TiSi₂C₂Sn (space group #156), 2 GPa
functional: DFT-PBEsol
volume per atom: 13.9 Å^3/atom

ideal β-cristobalite GeO₂, ε_biax = +2% in the (110) plane
functional: DFT-PBEsol
volume per atom: 21.9 Å^3/atom
measured: unstrained GeO2 (P42/mnm): volume = 9.26 Å³/atom (diffraction)

CsI (space group Fm-3m)
functional: DFT-PBEsol
volume per atom: 55.6 Å^3/atom
measured: CsI (Pm-3m): volume = 47.62 Å³/atom (diffraction)

NaCl-type NdO
functional: DFT-PBE
volume per atom: 16.0 Å^3/atom

CaZrPd4P4 (space group C2/m)
functional: DFT-PBE
volume per atom: 16.3 Å^3/atom

GaAlNP (space group #25), ε_biax = +0.5% in the (010) plane
functional: DFT-PBE
volume per atom: 15.6 Å^3/atom

BaSrTi₂O₆ (space group #6), 4 GPa
functional: PET-OMAD-S (machine-learned potential)
volume per atom: 11.9 Å^3/atom

Ge7Si (space group P3m1), -0.5% biaxial strain in the (0001) plane
functional: GFN1-xTB (tight binding)
volume per atom: 23.9 Å^3/atom

MnFe2CoNi8 (space group C2/m)
functional: DFT-PBE
volume per atom: 11.2 Å^3/atom

LaGe₂TaO₈ (space group #119)
functional: DFT-PBEsol
volume per atom: 12.6 Å^3/atom

rock-salt YTe
functional: DFT-PBEsol
volume per atom: 28.0 Å^3/atom
measured: volume = 28.57 Å³/atom (diffraction)

TiTaGe₂ (space group #25), ε_biax = -1% in the (100) plane
functional: DFT-PBEsol
volume per atom: 16.0 Å^3/atom

CsAu₃Se₂ (space group #164)
functional: vdW-DF-cx
remark: doubtful: it relaxed to a cell whose proportions differ from the given one's by over 8%
volume per atom: 28.0 Å^3/atom
measured: volume = 29.64 Å³/atom (diffraction)

rock-salt SrS (space group Fm-3m), +2% uniaxial strain along [001]
functional: LAK
volume per atom: 28.4 Å^3/atom
measured: unstrained SrS (Fm-3m): volume = 27.26 Å³/atom (diffraction)

SrSnSe₃ (space group #194)
functional: PBE+D3(BJ)
volume per atom: 28.1 Å^3/atom

GaAlO₃ (space group #8), uniaxially strained by +3% along [100]
functional: SevenNet-l3i5 (machine-learned potential)
volume per atom: 10.4 Å^3/atom